First-principles data

hexagonal MoReTaP3 (space group No. 174) / GGA-PBEsol (remark: without LO-TO splitting) / highest phonon wavenumber at q = 0 (without LO–TO splitting): 433 cm⁻¹
cubic SnMg2, ε_biax = +3% in the (001) plane / PET-MAD-S 1.6 (machine-learned potential) (remark: without LO-TO splitting) / highest phonon wavenumber at q = 0 (without LO–TO splitting): 229 cm⁻¹; vs experiment: unstrained SnMg2 (antifluorite, Fm-3m): highest zone-centre phonon = 221 cm⁻¹ (ceramic, 300 K, Raman spectroscopy)
tetragonal TiSiO4 (space group No. 119), -1.2% [110] uniaxial strain / GGA-PBEsol (remark: without LO-TO splitting) / highest phonon wavenumber at q = 0 (without LO–TO splitting): 811 cm⁻¹
tetragonal CdF2 (space group No. 136) / GGA-PBEsol (remark: without LO-TO splitting) / highest phonon wavenumber at q = 0 (without LO–TO splitting): 450 cm⁻¹; vs experiment: CdF2 (Fm-3m): highest zone-centre phonon = 315 cm⁻¹ (300 K, Raman scattering)
AlB2-type TaB2 / PET-OMAD-S (machine-learned potential) (remark: without LO-TO splitting) / highest phonon wavenumber at q = 0 (without LO–TO splitting): 777 cm⁻¹
CsCl-type LiAg (space group Pm-3m) / PET-OMAD-S (machine-learned potential) (remark: without LO-TO splitting) / highest phonon wavenumber at q = 0 (without LO–TO splitting): 338 cm⁻¹
w-AlN, 10 GPa / PET-OMAD-S (machine-learned potential) (remark: without LO-TO splitting) / highest phonon wavenumber at q = 0 (without LO–TO splitting): 749 cm⁻¹; vs experiment: AlN (F-43m): highest zone-centre phonon = 646 cm⁻¹ (film, infrared spectroscopic ellipsometry)
rhombohedral CaCN2 (space group No. 166) / GGA-PBEsol (remark: without LO-TO splitting) / highest phonon wavenumber at q = 0 (without LO–TO splitting): 2085 cm⁻¹; vs experiment: highest zone-centre phonon = 2031 cm⁻¹ (powder, IR absorption)